L12 Ni3Ge in Pm-3m (-1.5% biaxial strain in the (111) plane) was studied in CHGNet 0.3.0 (machine-learned potential), where its volume equals 11.2 Å³/atom.
Within PBEsol, Pt3O8 in R-3, no. 148 is found to have a volume of 10.5 Å³/atom.
Co2Fe3 in C2/m, no. 12 ((001)-plane biaxial strain: +1.2%) was studied in r2SCAN, where its volume equals 11.6 Å³/atom.
CsKH2I4 in I422, no. 97 was studied in LDA, where its volume equals 34.5 Å³/atom.
Within PBEsol, 2H-SiC in P6_3mc, no. 186 (uniaxial strain ε = +1.2% along [1-100]) is found to have a volume of 10.4 Å³/atom. Experiment gives unstrained SiC (P63mc) a volume of 10.34 Å³/atom (diffraction).
Within r2SCAN, Sr3Lu2Ag2O5Se2 in I4/mmm, no. 139 is found to have a volume of 18.3 Å³/atom.
In2BiSbSe4 in P2/m, no. 10 was studied in r2SCAN, where its volume equals 27.9 Å³/atom.
Within rev-vdW-DF2, GaS in R-3m (-3% uniaxial strain along [11-20]) is found to have a volume of 21.5 Å³/atom. In experiments on unstrained GaS (P63/mmc), the volume is 21.57 Å³/atom (diffraction).
Within MACE-MPA-0 (machine-learned potential), ordered Hf0.5Ti0.5W3 in Cmmm, no. 65 is found to have a volume of 16.6 Å³/atom.
Within PET-OMat-S (machine-learned potential), ordered ZnS0.25Se0.75 in I-42m, no. 121 is found to have a volume of 22.7 Å³/atom.
LaYAgZn in F-43m, no. 216 was studied in HSE06, where its volume equals 25.9 Å³/atom.
Within PBEsol, HfNbTa2Ge2 in Cmcm, no. 63 is found to have a volume of 17.4 Å³/atom.
arsenopyrite-type RhP2 in P21/c was studied in PET-MAD-S 1.6 (machine-learned potential) (remark: doubtful: it relaxed to a cell whose proportions differ from the given one's by over 8%), where its volume equals 15.2 Å³/atom.
Mo2RhCo in Pmmm, no. 47 was studied in r2SCAN, where its volume equals 13.6 Å³/atom.
RbNaPtF6 in P312, no. 149 was studied in SevenNet-0 (machine-learned potential), where its volume equals 19.3 Å³/atom.
TiPtTe4 in P-3m1, no. 164 was studied in optB88-vdW, where its volume equals 28.2 Å³/atom.
Within PBEsol, BaCrF6 in R-3m, no. 166 ((0001)-plane biaxial strain: +1%) is found to have a volume of 13.9 Å³/atom. Experiment gives unstrained BaCrF6 (R-3m) a volume of 13.83 Å³/atom (diffraction).
BaCu2O4 in I4_1/a, no. 88 was studied in PBEsol, where its volume equals 13.1 Å³/atom.
Sc4BiSb3S4 in I4mm, no. 107 was studied in PET-OMat-S (machine-learned potential), where its volume equals 23.1 Å³/atom.
Within r2SCAN, Hf3MoRu2 in P4/mmm, no. 123 is found to have a volume of 17.3 Å³/atom.
ordered Mg0.5Hg0.5Te in P-4m2, no. 115 ((001)-plane biaxial strain: +0.5%) was studied in r2SCAN, where its volume equals 34.7 Å³/atom.
CoSnO2 in P63/mmc was studied in r2SCAN, where its volume equals 12.2 Å³/atom.
MgPb3SnS5 in R3m (-2.4% uniaxial strain along [0001]) was studied in HSE06, where its volume equals 24.1 Å³/atom.
ordered Sr2Sb0.25As0.75 in Amm2, no. 38 was studied in MACE-MPA-0 (machine-learned potential), where its volume equals 34.5 Å³/atom.
Within LDA, Al2NP in R3m, no. 160 is found to have a volume of 14.6 Å³/atom.
Within rev-vdW-DF2, 2H-WSe2 in P63/mmc (+1.5% uniaxial strain along [11-20]) is found to have a volume of 20.8 Å³/atom. When unstrained WSe2 (P63/mmc) is measured, the volume is 20.26 Å³/atom (diffraction).
anhydrite (CaSO4) in Cmcm (+1.6% uniaxial strain along [100]) was studied in PET-OMat-S (machine-learned potential), where its volume equals 13.4 Å³/atom. In experiments on unstrained CaSO4 (Cmcm), the volume is 12.73 Å³/atom (diffraction).
Sc2RuAl in Fm-3m, no. 225 was studied in MS2, where its volume equals 17.7 Å³/atom.
Cd2Ga2O5 in R3m, no. 160 was studied in HSE06, where its volume equals 12.5 Å³/atom.
Within GAM, SrAgZnGa2 in I-4m2, no. 119 is found to have a volume of 23.1 Å³/atom.
Within HSE06, YAuGa in P6_3/mmc, no. 194 is found to have a volume of 20.9 Å³/atom.
CoMoN2 in P6_3mc, no. 186 was studied in PET-OMat-S (machine-learned potential), where its volume equals 10.2 Å³/atom.